Simulation summary

intermetallic MnFe3 in Pmma, orthorhombic, [100] axis strained by +4.5%, remaining dimensions unchanged; PET-OMat-S (machine-learned potential); E_strained − E_unstrained 19.29 meV atom⁻¹; uniaxial stress (tension positive) 11.82 GPa
Pt8Zr in I4/mmm; MACE-MPA-0 (machine-learned potential); bulk elastic modulus 240 GPa
beta-HgS, biaxial ε∥ = -0.75%, (001) plane; GGA-PBEsol; E_strained − E_unstrained 0.376 meV atom⁻¹; mean in-plane stress σ∥ (positive = tensile) -0.310 GPa
chromium gallium antimonide (CrGa2Sb2) in Ibam, orthorhombic; r2SCAN meta-GGA; net magnetic moment μ 0.40 Bohr magnetons per atom
intermetallic La3FeIn in Pm-3m, cubic; PET-OMat-S (machine-learned potential); lowest optical phonon frequency at Γ (imaginary shown as negative) -125.4 1/cm
MnNiSe2O8 in P-3m1, trigonal; MACE-MPA-0 (machine-learned potential) (remark: not the ground state); V/N 13.6 Å^3/atom
NaAs3O4I2 in Amm2, orthorhombic, at 2 GPa; GGA-PBEsol; V/N 16.6 Å^3/atom
barium gold germanide (BaAu2Ge) in P6_3/mmc, hexagonal; DFT-LDA; DOS near EF (about ±0.2 eV) 0.456 states/eV per atom
SnPb2STe2 in C2/c, monoclinic; HSE06 hybrid DFT; crystallographic density Dx 7.315 g/cm³; avg. NN distance rNN 3.062 angstrom; unit-cell parameter a 7.716 angstrom; cell parameter along the b axis 13.32 angstrom; cell parameter along the c axis 7.712 angstrom; β (conventional cell) 109.9 °
scandium telluride (ScTe) in P6_3/mmc, hexagonal, biaxial ε∥ = -0.75%, (10-10) plane; HISS; computed electronic band gap 0.00 eV
Ag2VPO6 in C2/m, monoclinic, biaxial ε∥ = +2%, (100) plane; GGA-PBEsol (remark: doubtful); me* 4.01 m0
intermetallic CuIr7 in Fm-3m, cubic, biaxial ε∥ = -2%, (001) plane; GFN1-xTB (tight binding); V/N 14.7 Å^3/atom
intermetallic TiRhPdGa in F-43m, cubic; GGA-PBEsol; enthalpy of formation -0.73 eV/atom
intermetallic Nb3Zr2W3 in Immm, orthorhombic; HISS; computed electronic band gap 0.00 eV
intermetallic Co3Pt3NiSn in Amm2, orthorhombic; SevenNet-l3i5 (machine-learned potential); enthalpy of formation -0.14 eV/atom
molybdenum aluminum carbide (Mo3AlC2) in P6_3/mmc, hexagonal; AM05; DOS near EF (about ±0.4 eV) 0.717 states/eV per atom
strontium nickel copper silicide (SrNiCuSi) in P6_3mc, hexagonal, uniaxial [11-20] strain of +1.6%; r2SCAN meta-GGA; mean transverse normal strain -0.401 %
intermetallic Co5NiIn6 in Cmmm, orthorhombic; r2SCAN meta-GGA; DOS near EF (about ±0.4 eV) 0.601 states/eV per atom; degree of spin polarisation around EF -37.83 %; max. atomic spin moment ms 1.187 Bohr magnetons
CH4 in I-43m, cubic; HSE06+D3; avg. NN distance rNN 1.089 angstrom; shortest C–X distance (X in the first shell) 1.089 angstrom; longest C–neighbour distance in the first coordination sphere 1.089 angstrom
niobium sulfide (NbS) in P-6m2, hexagonal, uniaxial [1-100] strain of +0.75%; r2SCAN+D3(BJ); V/N 15.4 Å^3/atom; vs experimental value: unstrained NbS (P-6m2): volume = 15.55 Å³/atom (diffraction)
Ba2SrZr2TiO9 in P-3m1, trigonal; GGA-PBEsol (remark: doubtful); directionally averaged hole effective mass (harmonic mean) 1.203 m0
barium gold phosphide (BaAuP) in I-4m2, tetragonal; GGA-PBEsol; crystallographic density Dx 8.164 g/cm³; avg. NN distance rNN 2.736 angstrom; unit-cell parameter a 4.452 angstrom; cell parameter along the c axis 15.00 angstrom; average of the 12 shortest interatomic distances from the Ba site 3.374 angstrom
Ge2SnSSe2 in C2, monoclinic, C2 ordering, 56% unlike pairs; r2SCAN meta-GGA; total-energy difference E − E(ordered Imm2) -5.056 meV atom⁻¹
C2H12In2N2 in P2_1/c, monoclinic; r2SCAN+D3(BJ); crystallographic density Dx 2.534 g/cm³; avg. NN distance rNN 1.285 angstrom; unit-cell parameter a 5.017 angstrom; cell parameter along the b axis 7.243 angstrom; average of the 2 shortest interatomic distances from the In site 1.751 angstrom